1. KInMoWO8 (P3m1, no. 156): r2SCAN meta-GGA volume per atom 17.8 Å³ per atom
2. MgRh2Al (P4/mmm, no. 123): HSE06 hybrid DFT volume per atom 13.8 Å³ per atom
3. Ag2ZnPbS4 (I-42m), at 3 GPa: r2SCAN meta-GGA volume per atom 22.6 Å³ per atom
4. AgCuZn2 (Pmmn): r2SCAN+SOC volume per atom 14.0 Å³ per atom
5. RuLiZn2 (Fm-3m, no. 225): r2SCAN meta-GGA volume per atom 13.2 Å³ per atom
6. AgInTe2 (I-42d, no. 122): r2SCAN meta-GGA volume per atom 34.1 Å³ per atom [measured: volume 33.02 Å³/atom (diffraction)]
7. Ta2NbMoP4 (P3m1, no. 156): PET-MAD-S 1.6 (machine-learned potential) volume per atom 15.4 Å³ per atom
8. ordered BaS0.75Te0.25 (Pmmm, no. 47): HSE06 hybrid DFT volume per atom 35.7 Å³ per atom
9. TiCl2 (R3m): rVV10 volume per atom 19.5 Å³ per atom
10. Ta3Ru (Cmcm): optB88-vdW volume per atom 16.9 Å³ per atom
11. CsRbAl2S4 (C2), -2% uniaxial strain along [010]: MS0 volume per atom 30.4 Å³ per atom
12. MoIr2 (Cmcm, no. 63): HISS+SOC volume per atom 14.1 Å³ per atom
13. Zr6GaZn (P-6m2, no. 187): vdW-DF-cx volume per atom 20.0 Å³ per atom
14. Al3N2P (I-4m2, no. 119): PET-OMAD-S (machine-learned potential) volume per atom 13.2 Å³ per atom
15. IrO2 (P42/mnm), -3.6% biaxial strain in the (110) plane: r2SCAN meta-GGA volume per atom 10.1 Å³ per atom [measured: unstrained IrO2 (P42/mnm): volume 10.68 Å³/atom (diffraction)]
16. Ca2IrH5 (I4mm, no. 107): DFT (PBEsol) volume per atom 11.4 Å³ per atom
17. CaFeBiHfO6 (R3, no. 146): MS-B86bl (remark: not the ground state) volume per atom 13.6 Å³ per atom
18. InPSnS (R3m, no. 160): PET-OMat-S (machine-learned potential) volume per atom 27.2 Å³ per atom
19. TaNb2Mn (Immm, no. 71): r2SCAN meta-GGA volume per atom 16.1 Å³ per atom
20. WV2C2 (R-3m, no. 166): SevenNet-0 (machine-learned potential) volume per atom 10.9 Å³ per atom
21. Ru2FePd5 (I4/mmm, no. 139): HSEsol (remark: not the ground state; doubtful) volume per atom 14.2 Å³ per atom
22. LiAlI4 (I-4), -1.5% biaxial strain in the (100) plane: WC volume per atom 39.3 Å³ per atom
23. LiCuInAlTe4 (I-4): optB88-vdW volume per atom 30.8 Å³ per atom
24. BeCd2Te3 (P3m1), +1.2% biaxial strain in the (0001) plane: DFT (PBEsol) volume per atom 30.5 Å³ per atom